With WC, we obtain for ZnBaAsF [P4/nmm, No. 129] a theoretical smallest valence-to-conduction band gap at the same k-point of 0.202 eV.
In the lab, KF (Fm-3m) shows a band gap of 11.0 eV (NaCl structure, approximate value). With HSE06@PBE, we obtain for KF [Fm-3m, No. 225] a theoretical smallest valence-to-conduction band gap at the same k-point of 8.082 eV.
Measurements on unstrained HfO2 (monoclinic, P21/c) find a smallest direct gap of 5.61 eV (powder, 300 K, diffuse reflectance). Calculations on m-HfO2 (+1% biaxial strain in the (010) plane) with HSE06@PBE yield a theoretical smallest valence-to-conduction band gap at the same k-point of 5.951 eV.
With HSE06@PBE, we obtain for Mg2CdZnO4 [Pm] a theoretical smallest valence-to-conduction band gap at the same k-point of 2.737 eV.
With DFT-PBE, we obtain for NaLiO [P4/nmm, No. 129] a theoretical smallest valence-to-conduction band gap at the same k-point of 3.119 eV.
As measured, MgGeN2 (Pna21) has a band gap of 4.28 eV (film, optical transmittance). With DFT-PBEsol, we obtain for orthorhombic MgGeN2 [Pna21, No. 33] (+3% uniaxial strain along [010], other dimensions held) a theoretical smallest valence-to-conduction band gap at the same k-point of 2.506 eV.
With PBEsol+U, we obtain for ordered MgS0.8Se0.2 [I-4m2, No. 119] a theoretical smallest valence-to-conduction band gap at the same k-point of 2.931 eV.
Calculations on Ti2PbBaO6 [P4/mmm, No. 123] (on the lattice of BaPbHf2O6) with DFT-HSE06 yield a theoretical smallest valence-to-conduction band gap at the same k-point of 2.861 eV.
In the lab, Mo0.25W0.75S2 (alloy, P63/mmc) shows an optical gap of 1.9 eV (1 layer, reflectance contrast at room temperature). With DFT (LDA), we obtain for W3MoS8 [P-6m2] a theoretical smallest valence-to-conduction band gap at the same k-point of 1.471 eV.
When unstrained TiZrO4 (alloy, Pbcn) is measured, the band gap is 3.65 eV (diffuse reflectance at room temperature). Calculations on TiZrO4 [R-3m] (on the lattice of HfZrO4) with mBJ yield a theoretical smallest valence-to-conduction band gap at the same k-point of 2.619 eV.
With DFT-r2SCAN, we obtain for ZnPbSeTe [R3m, No. 160] a theoretical smallest valence-to-conduction band gap at the same k-point of 1.612 eV.
As measured, La2O3 (C-form, Ia-3) has an optical gap of 5.6 eV (film, onset of strong absorption, UV absorption edge). Calculations on hexagonal La2O3 with DFT-PBE yield a theoretical smallest valence-to-conduction band gap at the same k-point of 3.961 eV.
Calculations on a free-standing 2D crystal of InSe with DFT-r2SCAN yield a theoretical smallest valence-to-conduction band gap at the same k-point of 2.202 eV.
With DFT-HSE06, we obtain for cubic perovskite SrLiH3 a theoretical smallest valence-to-conduction band gap at the same k-point of 3.895 eV.
Calculations on SbFeO2F2 [C2/c] with DFT-HSE06 yield a theoretical smallest valence-to-conduction band gap at the same k-point of 2.319 eV and a largest atomic spin magnetic moment of 4.282 μB.
With HSE06@PBE, we obtain for ordered AgTa0.5Nb0.5O3 [R3, No. 146] (+2% biaxial strain in the (0001) plane) a theoretical smallest valence-to-conduction band gap at the same k-point of 3.836 eV.
Calculations on Y2TaNbO8 [C2] (-2.25% biaxial strain in the (100) plane) with HSE06@PBE yield a theoretical smallest valence-to-conduction band gap at the same k-point of 5.787 eV.
Experiment gives In0.5Ga0.5N (alloy, wurtzite, P63mc) a band gap of 1.75 eV (film, 295 K, optical absorption). Calculations on ordered In0.5Ga0.5N [P3m1, No. 156] with vdW-DF-cx yield a theoretical smallest valence-to-conduction band gap at the same k-point of 0.204 eV.
With PBE0, we obtain for YScO3 [R-3c] a theoretical smallest valence-to-conduction band gap at the same k-point of 6.154 eV.
With GFN1-xTB (tight binding), we obtain for 3R-MoS2 [R3m] (+3.6% uniaxial strain along [11-20], other dimensions held) (remark: doubtful: it relaxed to a cell whose proportions differ from the given one's by over 8%) a theoretical smallest valence-to-conduction band gap at the same k-point of 1.178 eV.
Calculations on GeSi3 [R3m] with DFT-r2SCAN yield a theoretical smallest valence-to-conduction band gap at the same k-point of 1.451 eV.
Calculations on TiSiO4 [P-6m2, No. 187] with r2SCAN+D3(BJ) yield a theoretical smallest valence-to-conduction band gap at the same k-point of 4.440 eV.
With HSE06@PBE, we obtain for a free-standing 2D crystal of Hg3AsSe4I (+2% biaxial strain in its plane) a theoretical smallest valence-to-conduction band gap at the same k-point of 2.661 eV.
With DFT-HSE06, we obtain for Ga6PAs5 [P3m1, No. 156] (on the lattice of Al6PAs5) a theoretical smallest valence-to-conduction band gap at the same k-point of 1.485 eV.
As measured, GaAgSe2 (I-42d) has a band gap of 1.81 eV (298 K, direct). Calculations on chalcopyrite GaAgSe2 with HSE06@PBE yield a theoretical smallest valence-to-conduction band gap at the same k-point of 1.273 eV.
Calculations on LaBiAl2O6 [R32] (+2.25% shear strain between [1-100] and [0001]) with DFT-HSE06 (remark: doubtful: the cells may differ in a second way, such as a distortion that only some of them made, so their differences needn't come from the stated change) yield a theoretical smallest valence-to-conduction band gap at the same k-point of 4.222 eV.
Calculations on LiC [Immm, No. 71] (-1.5% biaxial strain in the (100) plane) with PBE0@PBE yield a theoretical smallest valence-to-conduction band gap at the same k-point of 5.442 eV.
With DFT-PBEsol, we obtain for ordered Hf0.5Zr0.5O2 [P-4m2, No. 115] (+2% biaxial strain in the (001) plane) a theoretical smallest valence-to-conduction band gap at the same k-point of 3.884 eV.
With r2SCAN+rVV10, we obtain for VTa3O10 [Amm2, No. 38] (+1.6% biaxial strain in the (001) plane) a theoretical smallest valence-to-conduction band gap at the same k-point of 2.369 eV.
With DFT (LDA), we obtain for a free-standing 2D crystal of PbCl2 a theoretical smallest valence-to-conduction band gap at the same k-point of 3.455 eV.
Calculations on ordered Sc0.5In0.5N [P4/mmm, No. 123] (+1% uniaxial strain along [001]) with GW (G0W0 from PBE) yield a theoretical smallest valence-to-conduction band gap at the same k-point of 1.718 eV.
Calculations on ordered BaZr0.5Ti0.5O3 [Fm-3m, No. 225] with LAK yield a theoretical smallest valence-to-conduction band gap at the same k-point of 2.989 eV.